PBE0@PBE run on Al1 As1 Ga2 N1 P1 in C2221, no. 20 finished: theoretical band gap = 2.1 eV
DFT (PBE) run on nickel disilicide(111) slab in Fm-3m, no. 225, 12.4 Å film finished: density of states at the Fermi level = 0.343 states/eV per atom
r2SCAN meta-GGA run on lanthanum copper oxyselenide(100) slab in P4/nmm, no. 129, 8.0 Å film finished: electron affinity = 1.9 eV
DFT (PBEsol) run on ordered Hf0.5Zr0.5O2(001) slab in P21/m, no. 11, 7.1 Å film (remark: doubtful: the cells may differ in a second way, such as a distortion that only some of them made, so their differences needn't come from the stated change) finished: ionization potential = 5.9 eV
PW91 run on C1 Ge2 Si1 in P3m1, no. 156, point defect Al_{Si}, 1 in 9 finished: density of states within about 0.4 eV of the Fermi level = 0.180 states/eV per atom
DFT (PBEsol) run on GeS in R3m, (11-20) surface, 3.8 Å film finished: electron affinity = 3.9 eV [measured: GeS (Pnma): electron affinity = 4.11 eV (photoemission ionisation energy minus band gap)]
PW91 run on Al3 Pt2 in P-3m1, no. 164, point defect In_{Al} (11-fold site), 1 in 18 (remark: doubtful: it includes the strain energy of another functional's geometry) finished: substitution energy = 1.2 eV
r2SCAN meta-GGA run on Ge1 O4 Ti1(001) slab in P-421m, no. 113, 11.8 Å film finished: electron affinity = 4.1 eV
DFT (PBE) run on ordered PdTe0.5Se1.5(100) slab in P21, no. 4, 12.1 Å film finished: electron affinity = 4.3 eV
HSE06@PBE run on La1 O1 S1(110) slab in Cmce, no. 64, 10.7 Å film finished: theoretical smallest direct gap = 2.881 eV
DFT (PBEsol) run on ordered In0.5Ga0.5Se, two-dimensional crystal (remark: doubtful) finished: hole mass (harmonic mean over directions) = 2.953 m_e
HSEsol run on 2H-silicon(10-10) slab, 16.6 Å film, hydrogen-capped finished: ionization potential = 4.9 eV
DFT (PBEsol) run on Cu3 In1 O2(0001) slab in R-3m, no. 166, 13.0 Å film finished: electron affinity = 4.1 eV
DFT (PBEsol) run on Pt4Tl2P3I3 in P3m1 finished: energy of formation = -0.3 eV per atom
GFN1-xTB (tight binding) run on Ge3 Si1 Sn2 in Cm, no. 8 finished: bulk modulus = 67 GPa
HSE06@PBE run on Ge1 Hf1 O4(010) slab in P21/m, no. 11, 7.8 Å film finished: theoretical band gap = 5.8 eV